GGA-PBEsol run on wurtzite InP in P63mc, -1% biaxial strain in the (0001) plane (remark: without LO-TO splitting) finished: top zone-centre optical mode = 333 cm-1; vs experiment: unstrained InP (zinc blende (B3), F-43m): highest zone-centre phonon 306.9 cm⁻¹ (confocal micro-Raman)